Computed values

Crystal & Symmetry & Case & Theory & Remark & Result & experiment \\
\hline
hcp Cu & P63/mmc & under -1.2% of biaxial strain in the (0001) plane & DFT (PBE) & doubtful & near-Fermi-level density of states (DOS, window half-width ≈ 0.4 eV) 0.304 states/eV per atom & - \\
MoP & - & (11$\bar{2}$0)-cut slab, roughly 10 Å in thickness, outermost P sites occupied by N & DFT (PBEsol) & - & workfunction 4.08 eV & - \\
(111)-oriented fluorite-type CoSi$_{2}$ surface & Fm$\bar{3}$m & 9.3 Å thick layer & optB86b-vdW & - & near-Fermi-level density of states (DOS, window half-width ≈ 0.2 eV) 0.686 states/eV per atom & - \\
(010)-oriented orthorhombic MgGeN$_{2}$ surface & - & 6.6 Å thick layer & DFT (PBEsol) & - & calculated minimum vertical band gap 2.130 eV & MgGeN2 (Pna21): band gap = 4.28 eV (film, optical transmittance) \\
Zn$_{3}$Cd$_{3}$Se$_{3}$Te$_{2}$S & Cm & - & Stillinger-Weber (force field) & - & K$_{0}$ 62 GPa & - \\
ordered AlAs$_{0.2}$Sb$_{0.8}$ & Cm & - & DFT (r2SCAN) & - & Al–neighbour distance averaged over the 4 closest atoms 2.635 Å & - \\
ordered CdHf$_{0.5}$Zr$_{0.5}$O$_{3}$ & No. 146 & - & hybrid DFT (HSE06) & - & calculated VBM–CBM gap 3.87 eV & - \\
(010)-oriented arsenopyrite FeAsS surface & - & 11.2 Å thick layer & DFT (PBEsol) & doubtful & ionization potential 4.85 eV & - \\